First-principles data

compound & space group & system & method & result & measured \\
\hline
ordered PtSSe0.5Te0.5 & Cm & under uniaxial strain of -2% in the [010] direction & PBE+D3(BJ) & electronic density of states near the Fermi level (within about 0.4 eV) 0.251 states/eV per atom; strain energy Es 3.253 meV atom⁻¹; uniaxial normal stress (compression negative) -2.613 GPa & - \\
anatase hafnium oxide & I41/amd & - & DFT-PBE & formation energy -3.46 eV/atom & HfO2 (P21/c): formation enthalpy -1117 kJ/mol (298 K) \\